Computed values

Formula	Space group	System	Functional	Remark	Result	experiment
GaAlNb8Ge2	No. 89	-	vdW-DF2	-	formation energy from the elements -0.18 eV/atom	-
GaAg2Pd2	No. 69	-	GGA-PBEsol	doubtful	c-axis lattice parameter 18.25 angstrom	-
CaSrSb	I4/mmm	-	MS-PBEl	-	formation energy from the elements -0.80 eV/atom	-
BiYRa2O6	No. 12	-	DFT-LDA	doubtful	CBM effective mass 0.47 m_e	-
Sn5SSe2Te2	No. 107	-	MACE-MPA-0 (machine-learned potential)	-	atomic volume 29.7 A^3/atom	-
InNbO4	Cmcm	-	M05-2X	-	computed smallest direct gap 8.539 eV	-
ScFe2CrN	No. 123	-	rev-vdW-DF2	-	net spin moment 0.29 μB per atom	-
InGaSe2	Cm	-	HSE	-	average distance between Ga and its 4 nearest neighbours 2.426 angstrom	-
SnCaSe2	No. 123	-	GGA-PBEsol	-	computed VBM–CBM gap 0.00 eV	-
Ga2Ti6O	No. 164	-	HISS	doubtful: the cell is unstable against strain in DFT	B0 157 GPa	-
C15b Ni5Zr	-	-	rMS-RPBEl	-	atomic volume 12.3 A^3/atom	-
Ba4SSe3	Cmmm	-1.2% biaxial strain in the (100) plane	r2SCAN+SOC	-	atomic volume 35.3 A^3/atom	-
Cd2STe	R-3m	at 2 GPa	r2SCAN+rVV10	-	near-Fermi-level density of states (DOS, window half-width ≈ 0.2 eV) 0.195 states/eV per atom; mean Fermi speed 4.781 10⁵ m/s	-
Mg2NaCsAs2	No. 99	-	DFT-LDA	-	formation energy from the elements -0.65 eV/atom	-
open-framework Si (Si24)	-	applied [010]–[001] shear of +3.38%	HSE	-	mean nearest-neighbour (NN) spacing 2.340 angstrom; minimum first-shell coordination distance d_min of Si 2.332 angstrom; longest Si–X distance (X = first-shell neighbor) 2.390 angstrom	-
TaP	No. 109	-1.2% uniaxial deformation along [001]	revTPSS	-	atomic volume 15.4 A^3/atom	-
ordered Cd0.25Zn0.75Te	No. 6	-	HSE	-	computed smallest direct gap 1.939 eV	-
ZnLaSi	No. 187	(0001) plane strained biaxially by +3%, remaining dimensions unchanged	r²SCAN	-	mean nearest-neighbour (NN) spacing 2.782 angstrom; minimum first-shell coordination distance d_min of La 3.340 angstrom; longest La–X distance (X = first-shell neighbor) 3.340 angstrom	-
wulfenite (PbMoO4)	I41/a	-	GGA-PBEsol	-	G_VRH 26.71 GPa; Hill-averaged Young's modulus 71.62 GPa; second-order elastic constant C11 114.0 GPa; second-order elastic constant C12 70.06 GPa; second-order elastic constant C13 54.02 GPa; second-order elastic constant C33 96.28 GPa	shear modulus = 24 GPa, Young's modulus = 66 GPa, C11 = 109 GPa (ultrasound velocities), C12 = 68.3 GPa (experiment of Coquin 1971), C13 = 51 GPa (wulfenite, single crystal, 298 K), C33 = 95.2 GPa (experiment of Gabrielyan 1975)
K2SCl6	Fm-3m	-	GGA-PBEsol	-	density 2.391 g cm⁻³; mean nearest-neighbour (NN) spacing 2.553 angstrom; lattice parameter along the a axis 9.645 angstrom; average distance from the K site to its 12 nearest neighbors 3.412 angstrom	-
ordered BBr0.5I2.5	No. 6	-	PET-OMat-S+D3(BJ) (machine-learned potential)	without LO-TO splitting	highest-frequency Γ mode without LO–TO splitting 739 cm⁻¹	-
Sn2HfSiO8	Imm2	-	mBEEF	-	hole effective mass (harmonic mean over directions) 1.616 m_e	-
GaN	-	applied [11-20]–[1-100] shear of +2.25%	GGA-PBEsol	-	frequency of the lowest Γ-point optical mode (negative values denote imaginary frequencies) 135.2 cm⁻¹; mean phonon thermal conductivity κph at a temperature of 300 K 216.3 W m-1 K-1; basal-plane (⊥ c) lattice thermal conductivity at room temperature 220.0 W m-1 K-1; c-axis lattice thermal conductivity at room temperature 208.9 W m-1 K-1; average lattice thermal conductivity of the isotopically pure crystal at room temperature 295.5 W m-1 K-1	GaN (P63mc): thermal conductivity = 2 W/(cm K) (single crystal, 1e+18 carriers per cm³, in the basal plane, 298 K, n-type, laser flash), thermal conductivity = 2 W/(cm K) (single crystal, 1e+18 carriers per cm³, along c, 298 K, n-type, laser flash); unstrained GaN (P63mc): thermal conductivity = 2 W/(cm K) (300 K)
zinc-blende BeSe	F-43m	-	r2SCAN+rVV10	-	atomic volume 17.1 A^3/atom	-
Al3BN2Sb2	P3m1	-	MACE-MPA-0 (machine-learned potential)	without LO-TO splitting	highest-frequency Γ mode without LO–TO splitting 745 cm⁻¹	-
ZrMgF6	No. 148	-	GGA-PBEsol	without LO-TO splitting	highest-frequency Γ mode without LO–TO splitting 646 cm⁻¹	-
NaHSe	No. 107	-	r2SCAN+rVV10	doubtful	hole effective mass (harmonic mean over directions) 0.699 m_e	-
BNbO4	F-43m	-1% biaxial strain in the (001) plane	r2SCAN+D3(BJ)	-	atomic volume 18.1 A^3/atom	unstrained BNbO4 (I41/amd): volume = 8.81 Å³/atom (diffraction)
Nb2CdCl6	C2/m	-	DFT-LDA	-	near-Fermi-level density of states (DOS, window half-width ≈ 0.2 eV) 0.335 states/eV per atom	-
FeB-type TiSi	-	-	r²SCAN	-	atomic volume 14.7 A^3/atom	-
CdZn2TeO6	No. 146	-	DD-PBE0	-	computed smallest direct gap 3.506 eV	-
SrCu2SiS3Se	P1	+0.8% biaxial strain in the (001) plane	r²SCAN	without LO-TO splitting	highest-frequency Γ mode without LO–TO splitting 507 cm⁻¹	-